Calculated properties

EAM (force field) predicts that Fe2PtNi [Cmmm] (-1.5% biaxial strain in the (010) plane) has a cell volume per atom of 12 Å³ per atom.
GGA-PBEsol gives Ge₇Si₅ [P3m1] (-3% isotropic strain within the (10-10) plane) an elastic strain energy of 22.59 meV/atom and an average in-plane stress (tensile positive) of -5.788 GPa.
GGA-PBEsol gives a sheet of In3GaTe2Se2 (+2% uniaxial strain in its plane, at right angles to a shortest lattice vector) (remark: doubtful) an ionization potential of 5.6 eV.
r²SCAN gives PtNi₄Si₁₀ [Immm] an electronic DOS in a window of about ±0.4 eV centered on the Fermi energy of 0.242 states/eV per atom.
HSE06@PBE predicts that cubic Na₃SbS₄ (uniaxial strain ε = +1% along [111]) has a calculated band-gap energy of 3.0 eV.
Measurements on SrRuO3 (Pnma) find a volume of 12.08 Å³/atom (diffraction). r²SCAN gives cubic SrRuO₃ a cell volume per atom of 12 Å³ per atom.
CHGNet 0.3.0 (machine-learned potential) predicts that CoCuAl₃ [I4mm] (-1% isotropic strain within the (001) plane) has a cell volume per atom of 13 Å³ per atom.
GGA-PBE predicts that PtCu5 [C2/m] has a cell volume per atom of 13 Å³ per atom.
GGA-PBE predicts that ErCo₂P [Pnma] has a cell volume per atom of 14 Å³ per atom.
GGA-PBEsol gives Ga₄Al₂PAs₅ [P3m1] a calculated minimum direct band gap of 0.745 eV.
GGA-PBE predicts that Ag2P [P6/mmm] has a formation energy per atom of 0.4 eV/atom.
GGA-PBEsol predicts that TiV4Si3 [I4/mcm] has an electronic DOS in a window of about ±0.4 eV centered on the Fermi energy of 0.856 states/eV per atom.
As measured, HgSO4 (Pmn21) has a density of 6.47 g/cm³ (orthorhombic, 298 K) and a = 6.572, b = 4.778, c = 4.812 Å (diffraction, on the paper's own axes). GGA-PBE gives HgSO4 [Pmn21] a density ρ of 5.996 g/cc, an avg. NN distance rNN of 1.620 Å, an a of 6.632 Å, a b lattice parameter of 4.953 Å, a unit-cell parameter c of 5.002 Å and a mean distance between the mercury site and the 6 closest atoms of 2.504 Å.
GGA-PBEsol gives ordered GaP₀.₆As₀.₄ [R3m] (uniaxial strain ε = +1% along [0001]) an average transverse strain of -0.180 %.
r²SCAN gives InAlO₃ [R-3c] (at the lattice parameters of LaAlO₃) a calculated band-gap energy of 2.2 eV.
WC predicts that SrMgFeH6 [F-43m] (remark: doubtful) has a mh* (harmonic average over directions) of 7.464 m0.